Simulation summary

According to optB88-vdW, the (10-10) surface of Ti2CN (P-3m1) (10.4 Å film) has a density of states within about 0.2 eV of the Fermi level of 0.576 states/eV per atom.
According to SevenNet-l3i5 (machine-learned potential), Cd3 Mg1 S1 Se3 (R3m) has a lowest optical phonon at the zone centre (negative if imaginary) of 30.30 cm⁻¹.
According to DFT-LDA, the wurtzite ZnO (11-20) surface (t_film = 9.9 Å) (remark: doubtful: it includes the strain energy of another functional's geometry) has a surface energy of 1.13 J/m².
At the PBE+D3(BJ) level, a 2D sheet of α-Bi2Se3 (3L) shows an ionization potential of 5.50 eV.
At the GGA-PBEsol level, Heusler Co2FeGe shows a computed band gap of 0.00 eV.
According to HSE, a 2D sheet of Hf3 S5 Se1 has an electron affinity of 4.77 eV.
At the GGA-PBEsol level, a neutral La vacancy in La2FeAlO6 (R-3) (40-atom cell, from the pure elements) shows a defect formation energy of 8.54 eV.
At the HSE level, the (110) surface of aluminum antimonide (AlSb) (F-43m) (t_film = 4.4 Å) shows a computed band gap of 2.08 eV. Measurements on bulk AlSb (sphalerite, F-43m) find a band gap of 1.6 eV (298 K).
At the PET-MAD-S 1.6 (machine-learned potential) level, C6 Si5 Sn1 (P3m1) shows an elastic constant C44 of 125.6 GPa.
At the vdW-DF-cx level, a 2D sheet of Nb1 S1 Se1 (R3m) (4L) (remark: doubtful) shows a work function of 5.86 eV.
According to DFT-LDA, geikielite (MgTiO3) (remark: doubtful: it includes the strain energy of another functional's geometry) has an energy of formation of -3.35 eV per atom. When MgTiO3 (R-3) is measured, the formation enthalpy is -1570 kJ/mol (298 K, Kubaschewski's thermochemical tables).
According to MACE-MPA-0 (machine-learned potential), the (100) surface of MoCoSi (Pnma) (12.1 Å film) has a surface energy of 3.20 J/m².
At the PW91 level, a neutral iridium-on-aluminum antisite in intermetallic Al2Ir (P4/mmm) (24-atom simulation cell, Ir-rich chemical potentials) (remark: doubtful: it includes the strain energy of another functional's geometry) shows a defect formation energy of -0.18 eV.
According to WC, the (101) surface of β-Sn (I41/amd) (14.2 Å film) has a density of states within about 0.2 eV of the Fermi level of 0.486 states/eV per atom.
At the GGA-PBEsol level, the (100) surface of potassium gold germanide (K3AuGe4) (Pmmn) (t_film = 16.4 Å) shows an ionization potential of 3.06 eV.
According to GGA-PBEsol, a 2D sheet of indium telluride (InTe) has an electron affinity of 3.84 eV.